| crystal | space group | system | functional | remark | result | observed |
|---|---|---|---|---|---|---|
| rock-salt cerium monoxide | - | - | DFT (r2SCAN) | doubtful | electronic density of states near the Fermi level (within about 0.2 eV) 0.924 states/eV per atom | - |
| monoclinic Cd2SeSO8 | Pm | (001) biaxial strain, ε = +1% | SevenNet-0 (machine-learned potential) | - | strain energy 0.786 meV/atom; avg. in-plane stress (+ = tension) 0.912 GPa | - |
| tetragonal ordered In0.5Al0.5Sb | P-4m2 | - | DFT-LDA | - | longitudinal sound velocity v_l (polycrystalline) 4.138 km s⁻¹; shear sound speed (polycrystalline) 2.276 km s⁻¹; elastic-constant Debye temperature T_D 240.3 K | - |
| trigonal Ga5AlP6 | P3m1 | (0001) biaxial strain, ε = +0.5% | PET-OMat-S (machine-learned potential) | - | volume per atom 21.1 Å³/atom | - |
| tetragonal CeTi2Sn2Sb | P4mm | - | DFT (r2SCAN) | - | calculated energy band gap 0.00 eV | - |
| orthorhombic RbCrNb2O7 | Pmc2_1 | - | PBE+U | - | formation energy -2.68 eV per atom | - |
| hexagonal ordered GaTe0.5Se0.5 | P-6m2 | at 2 GPa | rVV10 | without LO-TO splitting | highest phonon wavenumber at q = 0 (without LO–TO splitting) 286 1/cm | - |
| monoclinic CdCo4O5 | Cm | - | DFT (PBEsol) | doubtful | electronic density of states near the Fermi level (within about 0.2 eV) 0.870 states/eV per atom; spin polarization near E_F -35.94 % | - |
| gallium nitride | - | (0001)-plane biaxial strain: +1.5%, cell clamped out of plane | DFT (PBE) | - | CBM effective mass 0.14 m_0 | unstrained GaN (P63mc): electron mass = 0.22 m_e (300 K, experimental literature value) |
| AlBCO | - | 2D slab | DFT-LDA | - | lowest zone-center optical phonon frequency (negative if imaginary) 131.7 1/cm | - |
| monoclinic TaMo7 | C2/m | - | RPBE | - | lowest zone-center optical phonon frequency (negative if imaginary) 135.2 1/cm | - |
| Zn2Sb | P4/nmm | on the lattice of Cu2Sb | DFT (PBEsol) | - | mean nearest-neighbour distance 2.487 Å; average first-shell bond length around the Zn site 2.683 Å | - |
| orthorhombic MgGaAlO4 | Imma | (001) biaxial strain, ε = +1.5% | DFT (PBEsol) | - | distance from Al to its farthest first-shell neighbor 1.956 Å; ε_zz (z normal to the (001) plane) -1.774 % | - |
| orthorhombic ordered Si0.5Ge0.5 | Pmma | (010) biaxial strain, ε = +2% | DFT (PBEsol) | - | unit-cell edge length a 4.005 Å; unit-cell parameter b 3.897 Å; c 5.664 Å; mass per unit volume 3.783 g/cm^3; mean nearest-neighbour distance 2.413 Å; minimum distance from Si to its nearest neighbors 2.406 Å | - |
| BiSbTe3 | - | sheet, +0.75% biaxial strain in its plane | rSCAN | - | hole conductivity effective mass (directional harmonic mean) 0.577 m_0 | - |
| trigonal GeBi3SbTe7 | P3m1 | (0001)-plane biaxial strain: +2.4%, cell clamped out of plane | r2SCAN+rVV10 | - | CBM effective mass 0.15 m_0 | - |
| orthorhombic TiPtSiGe | Pmn2_1 | +3% [100] uniaxial strain | DFT (PBE) | - | volume per atom 16.3 Å³/atom | - |
| trigonal ZrSnS2Se2 | P3m1 | +2% [1-100] uniaxial strain | DFT-LDA | - | calculated energy band gap 0.24 eV | - |
| NaK3S2 | Fd-3m | - | DFT-LDA | - | calculated direct gap E_g,dir 1.669 eV | - |
| tetragonal PbTi2SnO6 | P4/mmm | - | DFT (r2SCAN) | - | hole conductivity effective mass (directional harmonic mean) 0.429 m_0 | - |
| hexagonal La8Se | P-62m | - | DFT (PBEsol) | - | unit-cell edge length a 9.459 Å; c 3.774 Å; mass per unit volume 6.758 g/cm^3; mean nearest-neighbour distance 3.309 Å | - |
| orthorhombic ordered Sn0.25Ge0.125Si0.625 | Cmm2 | - | GFN1-xTB (tight binding) | - | volume per atom 23.6 Å³/atom | - |
| tetragonal OsAl2 | I4/mmm | (001) biaxial strain, ε = +0.8% | DFT (r2SCAN) | - | strain energy 2.207 meV/atom; avg. in-plane stress (+ = tension) 3.158 GPa | - |
| Pt7PdGeSi7 | Pm | +2% biaxial strain in the (001) plane | DFT (PBEsol) | - | volume per atom 15.3 Å³/atom | - |
| Na3ScF2Br4 | I4/mmm | - | PET-MAD-S 1.6 (machine-learned potential) | - | formation energy -2.36 eV per atom | - |
| tetragonal SrMgO2 | P4/mmm | - | DFT (r2SCAN) | - | CBM effective mass 0.30 m_0 | - |
| orthorhombic Mn2SnS4 | Cmmm | - | DFT (PBEsol) | doubtful | electronic density of states near the Fermi level (within about 0.2 eV) 0.101 states/eV per atom | - |
| rhombohedral gallium arsenide | R-3m | - | GFN1-xTB (tight binding) | - | Hill-averaged shear modulus G_H 25.55 GPa; Hill Young's modulus E_H 65.21 GPa; relative energy vs. the sphalerite-type polymorph 139.2 meV/atom; VRH Poisson's ratio 0.276; H_V (empirical estimate) 3.858 GPa; longitudinal sound velocity v_l (polycrystalline) 4.185 km s⁻¹ | GaAs (F-43m): shear modulus = 48.7 GPa, Poisson's ratio = 0.244 (isotropic average of measured elastic constants), Knoop hardness = 7.35 GPa (Knoop microindentation), longitudinal speed of sound = 5.15 km/s; GaAs (zincblende, F-43m): Young's modulus = 120 GPa |
| TiO2 | P42/mnm | on the lattice of SnO2 | DFT (PBEsol) | - | bulk modulus 87 GPa | unstrained TiO2 (rutile, P42/mnm): bulk modulus = 215 GPa |
| monoclinic NiSeO3F | P2_1/c | - | PBE+U | - | max. atomic spin moment m_s 1.740 μ_B | - |
| rhombohedral In3Ga3WO12 | R3 | - | optB86b-vdW | - | volume per atom 11.5 Å³/atom | - |
| antiperovskite Sc3SnC | - | - | RPBE | - | electronic density of states near the Fermi level (within about 0.2 eV) 0.519 states/eV per atom; Hill-averaged shear modulus G_H 78.44 GPa; Hill Young's modulus E_H 184.4 GPa; C11 205.9 GPa; C12 39.22 GPa; C44 75.33 GPa | - |